Computed values

With vdW-DF3-opt2, we obtain for spinel cobalt chromite a spin moment of Co of 2.19 μB and a spin moment of Cr of 2.28 μB.
With LAK, we obtain for Co2TiGa (Fm-3m) a spin moment of Co of 1.52 μB.
Calculations on Heusler Co2TiAl (Fm-3m, #225) with r2SCAN yield a spin moment of Co of 1.12 μB. Experimentally, Co2TiAl (Fm-3m) has an ordered moment of 0.35 μB (for Co).
With AM05, we obtain for Co2FeSi (Fm-3m) a spin moment of Co of 1.28 μB and a spin moment of Fe of 2.66 μB. In experiments on it, the ordered moment is 1.2 μB (L2_1 full Heusler, for Co, 300 K, XMCD at L2) and the ordered moment is 2.6 μB (L2_1 full Heusler, for Fe, 300 K, XMCD at L2).